- Bi2Si2O7 (P-1): HSE06 calculated bandgap 4.85 eV
- Cu2N2ICl (Pmn21): HSE06 calculated bandgap 2.72 eV
- AgGaBr4 (C2221): HSE06 calculated bandgap 3.94 eV
- caesium hexafluorohafnate (Cs2HfF6) (P-3m1): r²SCAN0 calculated bandgap 10.89 eV
- VNbO4 (I41md): PBE calculated bandgap 0.00 eV
- Pb5S4Br2 (C2/m): HSE06 calculated bandgap 1.48 eV
- BiYK2Se4 (P2/m): HSE06 calculated bandgap 2.49 eV
- cubic perovskite MgAgF3 (Pm-3m): HSE06 calculated bandgap 4.24 eV
- PbSb2O6-type calcium metaantimonate (P-31m): r²SCAN+rVV10 calculated bandgap 3.66 eV [measured: band gap = 3.6 eV (layered structure)]
- Na2Gd2HgO5 (P21/m): r2SCAN calculated bandgap 3.05 eV
- V8LiO16 (P1): r²SCAN+U calculated bandgap 0.20 eV
- Ca3Mg3Sb4 (P3m1): HSE06 calculated bandgap 1.45 eV
- Ga5P6H3 (P1): HSE06 calculated bandgap 2.22 eV
- LiNaTe (P63/mmc), spin-restricted: r2SCAN calculated bandgap 2.86 eV
- PdCu2Cl4 (P1), spin-restricted: HSEsol calculated bandgap 1.54 eV
- NaB3C (Pnma): HSE06 calculated bandgap 1.78 eV
- MgAlSiN3 (Cc): PBE calculated bandgap 3.95 eV
- BF3 (P212121): HSE06 calculated bandgap 10.91 eV
- NaKO2 (P63/mmc): HSE06 calculated bandgap 3.57 eV
- V4C2N (R-3m): r2SCAN calculated bandgap 0.00 eV
- stannite-type HgCu2GeTe4: r2SCAN calculated bandgap 0.00 eV
- HfThBr2Cl6 (C2): DD-r²SCANH with spin-orbit coupling calculated bandgap 4.18 eV
- InMgPTe (R3m): HSEsol calculated bandgap 1.27 eV
- Bi2MgLi3 (I-42d): r2SCAN calculated bandgap 0.00 eV
- Al2CuY (Cm): r2SCAN calculated bandgap 0.00 eV
- NiY2BaO5 (Immm): HSE06 calculated bandgap 3.62 eV [measured: band gap = 2.3 eV (photoemission and inverse photoemission)]
- MnRuO4 (Cmmm): r2SCAN calculated bandgap 0.00 eV
- Sc2WNi2C5 (I4/mmm): r2SCAN calculated bandgap 0.00 eV
- AlCd2AgTe4 (I-42m): HSE06 calculated bandgap 1.76 eV
- SrMnP2O8 (C2/m): r²SCAN+U calculated bandgap 2.12 eV
- GeSbSe3 (R-3): rev-vdW-DF2 calculated bandgap 0.00 eV
- Al3BC3 (P63): HSE06 calculated bandgap 2.44 eV